Calculated properties

formula  space group  case  theory  remark  result  lab value
KAlSe2  I-42d  -  r2SCAN meta-GGA  -  cell parameter a 7.215 Å; c 8.817 Å; density ρ 3.242 g/cc; average distance from each atom to its closest neighbor 2.611 Å  -
Sn3Se2Te  C2/c  on the lattice of Pb3Se2Te  HSE06 hybrid DFT  -  calculated minimum direct band gap 0.228 eV  -
VCrIr3Mn3  P-6m2  -  r2SCAN meta-GGA  doubtful: a missing or small moment may come from starting with too little spin, or none  atomic volume 12.4 Å³/atom  -
Au8Mn3Cu  C2/m  -  r2SCAN meta-GGA  doubtful: the cell and its end members may not have kept one structure  energy of mixing ΔE_mix (reference states: Au2Cu and Au2Mn, both in space group I4/mmm) 26.53 meV/atom  -
Mg2In2O5  R3m  +3% uniaxial strain along [0001]  r2SCAN meta-GGA  -  average Poisson strain -0.627 %  -
Ti10AlGa  C2/m  -  DFT-LDA  doubtful: it includes the strain energy of another functional's geometry  energy of mixing ΔE_mix (reference states: Ti5Al and Ti5Ga, both in space group Cmmm) 0.871 meV/atom  -
CdZn3STe3  R3m  -  MS0  -  E_form -0.48 eV per atom  -
Mg6ZnO7  I4/mmm  -  HSE06 hybrid DFT  -  calculated minimum direct band gap 5.574 eV  -
KRbIn2As2O  Cm  +1.5% shear strain between [010] and [100]  DFT (PBEsol)  -  strain energy 0.345 meV/atom; shear stress component 0.280 GPa  -
Na2AuBi  Cmcm  -  HISS  -  atomic volume 27.2 Å³/atom  -
TiPtHg  P4/nmm  -  HISS  -  calculated Eg 0.00 eV  -
K5AuI2Br2  Cm  -  r2SCAN meta-GGA  -  directionally averaged hole effective mass (harmonic mean) 4.307 mₑ; ω_max(Γ) of the simulation cell 135.2 cm^-1; energy of mixing ΔE_mix (reference states: K5AuI4 and K5AuBr4, both in space group C2/m) 4.984 meV/atom  -
Mn6N  P-31m  +1.6% biaxial strain in the (0001) plane  SevenNet-l3i5 (machine-learned potential)  -  lowest optical phonon frequency at Γ (imaginary shown as negative) 91.47 cm^-1  -
BaGa  R-3m  -1.5% uniaxial strain along [11-20]  r2SCAN meta-GGA  -  calculated Eg 0.00 eV  -
MoNi2Al  P4/mmm  -  r2SCAN meta-GGA  -  out-of-plane (c-axis) ρλ product 10.64 10⁻¹⁶ Ω m²  -
MgZnS2  I-42d  +3% uniaxial strain along [110]  PET-OMat-S (machine-learned potential)  -  lowest optical phonon frequency at Γ (imaginary shown as negative) 99.38 cm^-1  -
Ta3NbCo4Ge4  P-43m  +1% uniaxial strain along [110]  HSE12  -  calculated Eg 1.91 eV  -
ZnBr2  P4_2/nmc  -  r2SCAN+D3(BJ)  -  cell parameter a 3.844 Å; c 11.50 Å; density ρ 4.400 g/cc; average distance from each atom to its closest neighbor 2.419 Å; mean interatomic distance between bromine and its 2 nearest neighbouring atoms 2.419 Å  a = 3.87, c = 11.4 Å (HgI2 type (C13), tetragonal); ZnBr2 (I41/acd): density 4.219 g/cm³
SnGe3Se8  C2  -  WC  -  atomic volume 28.6 Å³/atom  -
Rh7Ga  Fm-3m  -  DFT (PBEsol)  -  E_form -0.17 eV per atom  -
Na2PdF6  P-3m1  -  HLE16  -  calculated minimum direct band gap 1.889 eV  -
LaTi2CoPd  I4mm  -  HSE06 hybrid DFT  -  calculated Eg 0.00 eV  -
Ti2MoCu6  P6/mmm  -  r2SCAN meta-GGA  -  ab-plane electron-phonon resistivity at room temperature 32.49 μΩ cm; c-axis electron-phonon resistivity at room temperature 12.63 μΩ cm; e-ph coupling constant 0.258; mean free path le of conduction electrons at room temperature 7.538 nm  -
Ni3In2Sn  R32  -  SevenNet-l3i5 (machine-learned potential)  -  polycrystalline transverse sound velocity 1.673 km/s; Debye temperature from elastic constants 216.4 K  -
SnPb5SiC  I-4  -  r2SCAN+SOC  doubtful: it includes the strain energy of another functional's geometry  energy of mixing ΔE_mix (reference states: SnPb5Si2 and SnPb5C2, both in space group I-4) 8.884 meV/atom  -
YIn4GaN6  C2/m  -  optPBE-vdW  -  calculated Eg 0.18 eV  -
SnV3C2Ge2  Pmm2  -  r2SCAN meta-GGA  doubtful  lowest optical phonon frequency at Γ (imaginary shown as negative) 24.23 cm^-1  -
Ga2Al5P4As3  R3m  -  DFT (PBEsol)  without LO-TO splitting  highest optical phonon frequency at Γ 454 cm^-1  -
Cu3As2O8  P-1  -  HSEsol  not the ground state  magnetic moment 0.23 Bohr magnetons per atom  -
HfZrCo2Zn  Imm2  -  OFR2  -  average DOS within approximately ±0.2 eV of the Fermi level 0.880 states/eV per atom  -
LuCoC2  Amm2  -  r2SCAN meta-GGA  -  cell parameter a 3.435 Å; lattice constant b 4.442 Å; c 5.911 Å; density ρ 9.498 g/cc; average distance from each atom to its closest neighbor 1.806 Å; mean interatomic distance between lutetium and its 14 nearest neighbouring atoms 2.707 Å  a = 3.423, b = 4.489, c = 5.992 Å (orthorhombic CeNiC2-type, 298 K, Amm2 setting, single crystal XRD, on the paper's own axes)
AlSc2Hf  P4/mmm  -  PET-MAD-S 1.6 (machine-learned potential)  -  atomic volume 21.5 Å³/atom  -